Simulation summary

Sc3As2Se in Immm, no. 71
functional: r2SCAN meta-GGA
D_calc: 4.92 g/cm³
decomposition energy ΔE_d (compound minus competing phases): -3 meV per atom
energy of cohesion: 5.12 eV atom⁻¹
DOS(E_F): 0.30 per eV per atom

Ag2CoO2 in R-3m, (01-18) surface, no spin
functional: r²SCAN+U+rVV10
work function: 4.8 eV

Be5Sb2Te4 in C222_1, no. 20, (150) surface
functional: r²SCAN+rVV10
VBM depth below vacuum: 5.2 eV

HoBeSi (holmium beryllium silicide) in P6_3/mmc, no. 194
functional: r2SCAN meta-GGA
average volume per atom: 17 Å³ per atom

NiMnO3 (nickel manganese oxide) in R3c, no. 161
functional: HSE06 hybrid DFT
calculated smallest direct gap: 2.23 eV
D_calc: 5.79 g/cm³
decomposition energy ΔE_d (compound minus competing phases): 79 meV per atom
lab value: NiMnO3 (rhombohedral, R-3): band gap 2.2 eV (nanostructure, UV-visible absorption)

intermetallic TaRu2 in P6_3/mmc, no. 194
functional: r2SCAN meta-GGA
average volume per atom: 15 Å³ per atom

W6Mo3Se26S16 in P3, no. 143
functional: HSE06+D3
calculated smallest direct gap: 2.03 eV
calculated SOC-corrected band gap: 1.89 eV
D_calc: 5.41 g/cm³
decomposition energy ΔE_d (compound minus competing phases): 69 meV per atom

FeSi5(P2O7)6 in P-1, no. 2
functional: r2SCAN meta-GGA
D_calc: 2.96 g/cm³
decomposition energy ΔE_d (compound minus competing phases): 21 meV per atom
energy of cohesion: 5.52 eV atom⁻¹